## CuSc2Ge3 (space group P-6m2, No. 187)
DFT-r2SCAN results
bulk modulus: 90 GPa

## ordered MnSe0.5Te0.5 (space group Pmmn, No. 59), biaxial ε∥ = +1%, (001) plane
DFT-r2SCAN results
remark: not the ground state
volume: 23.2 Å³ per atom

## Sr4CrFeO6 (space group C2/m), +1.6% uniaxial strain along [001]
DFT-PBEsol results
remark: doubtful
volume: 14.2 Å³ per atom

## Pd3Te8 (space group R-3, No. 148), at p = 2 GPa
DFT-r2SCAN results
density of states within about 0.4 eV of the Fermi level: 0.494 states/eV per atom

## ordered Mg0.25Zn0.75Se0.125S0.125Te0.75 (space group Cm, No. 8), in the unit cell of Cd2Zn6SeSTe6
DFT-HSE06 results
mean distance to the nearest neighbour: 2.588 Å
mean distance from the Mg site to its 4 nearest neighbours: 2.651 Å

## ordered AgAlS1.5Te0.5 (space group C2, No. 5), uniaxial ε_[001] = +1.6%, ε⊥ = 0
PBE0 results
theoretical smallest direct gap: 3.294 eV

## CuAg7 (space group P4/mmm, No. 123)
HSE12s results
theoretical band gap: 0.00 eV

## ordered Sc0.25Ga0.75N (space group P-43m, No. 215)
DFT-r2SCAN results
volume: 12.1 Å³ per atom

## CrFe4Rh (space group F-43m), +0.75% biaxial strain in the (001) plane
SevenNet-0 (machine-learned potential) results
energy relative to the unstrained cell: 0.949 meV/atom
mean in-plane stress, positive in tension: 1.767 GPa

## YNi2TaO6 (space group R3)
CHGNet 0.3.0 (machine-learned potential) results
lowest optical phonon at the zone centre (negative if imaginary): 112.4 cm⁻¹

## MoRu12 (space group Im-3), +1.5% biaxial strain in the (001) plane
DFT-HSE06 results
theoretical band gap: 0.00 eV

## C6H2F4 (space group P21/c), at 6 GPa
HSE06+D3(BJ) results
volume: 8.9 Å³ per atom
expt.: C6H2F4 (P21/c) at ambient pressure: volume 11.81 Å³/atom (173 K, diffraction)

## Pb3SnNb2O9 (space group P4/mmm), at 1.5 GPa
DFT-PBEsol results
density of states within about 0.4 eV of the Fermi level: 0.290 states/eV per atom

## Al2Ga2NP3 (space group P3m1, No. 156)
WC results
remark: doubtful: it includes the strain energy of another functional's geometry
energy of formation: -0.42 eV per atom

## Ge5MoRh4 (space group P4/mmm, No. 123)
DFT-r2SCAN results
density of states within about 0.2 eV of the Fermi level: 0.605 states/eV per atom

## M'-TaLuO4 (space group P2/c, No. 13), biaxial ε∥ = -0.75%, (010) plane
DFT-r2SCAN results
lattice constant a: 5.030 Å
lattice constant b: 5.471 Å
lattice constant c: 5.212 Å
density: 9.780 g/cm³
mean distance to the nearest neighbour: 1.966 Å
shortest distance from O to its first shell of neighbours: 1.872 Å
expt.: TaLuO4 (M'-type fergusonite, P2/a, P2/c): a = 5.237, b = 5.424, c = 5.058 Å (ceramic, P2/a setting, powder XRD, on the paper's own axes); unstrained TaLuO4 (phase not stated): density 9.75 g/cm³

## ordered Cs0.5K1.5S (space group P-4m2, No. 115)
vdW-DF-C09 results
energy of formation: -1.30 eV per atom

## MgPb5Se3Te3 (space group P3m1, No. 156)
DFT-PBEsol results
theoretical band gap: 0.37 eV

## ordered Mg0.5Hg0.5SnTe2 (space group P2/m, No. 10)
LAK results
remark: doubtful: it includes the strain energy of another functional's geometry
energy of formation: -0.19 eV per atom

## Ge2ZrTiO6 (space group Pm)
DFT-PBEsol results
hole mass (harmonic mean over directions): 1.435 m_e

## Sn2Ru (space group P4/mmm, No. 123)
DFT-r2SCAN results
volume: 20.6 Å³ per atom
expt.: Sn2Ru (I4/mcm): volume 19.37 Å³/atom (diffraction)

## InCoMn2 (space group F-43m, No. 216)
DFT-PBEsol results
remark: doubtful
lattice constant a: 5.963 Å
density: 8.886 g/cm³
mean distance to the nearest neighbour: 2.582 Å
expt.: a = 6.142 Å (polycrystal, powder XRD)

## CO2 (space group Pnma, No. 62), relaxed from Pna2_1
SCAN+rVV10 results
energy of formation: -1.36 eV per atom

## ordered Mg0.25Hg0.5Zn0.25Te (space group R3m, No. 160), 30% unlike-species pairs, R3m ordering
DFT-PBEsol results
volume: 32.6 Å³ per atom

## GeSnC (space group F222, No. 22)
DFT-PBEsol results
energy relative to the I41md order: 7.515 meV/atom

## PbInZn4Hf6 (space group I4/mmm, No. 139)
DFT-HSE06 results
theoretical band gap: 0.00 eV

## Cr2Sr2O5 (space group Pmmm, No. 47), spin polarisation off
DFT-r2SCAN results
volume: 12.2 Å³ per atom

## C6H16ClN (space group P31c, No. 159)
r²SCAN+D3(BJ) results
remark: doubtful: two programs disagree under rVV10
lattice constant c: 6.916 Å
expt.: a = 8.254, c = 6.996 Å (120 K, diffraction)

## AlAuPd2 (space group P4/mmm, No. 123)
SOGGA results
density of states within about 0.2 eV of the Fermi level: 0.316 states/eV per atom
mean Fermi velocity: 8.203 10⁵ m/s
shear modulus (Hill average): 57.06 GPa
Young's modulus (Hill average): 155.4 GPa
elastic constant C11: 249.1 GPa
elastic constant C12: 140.1 GPa

## VLuO3 perovskite, at p = 10 GPa
DFT-HSE06 results
largest spin moment on one atom: 1.844 μB
expt.: VLuO3 (distorted perovskite, Pnma) at ambient pressure: ordered moment 1.18 μB (for V, 4.2 K, neutron diffraction)

## ScZrP4 (space group P6/mmm, No. 191)
DFT-HSE06 results
theoretical band gap: 0.00 eV

## Pt5Cr (space group Pm, No. 6), +2.4% strain applied along the [010] axis
vdW-DF-C09 results
net moment: 0.00 μB per atom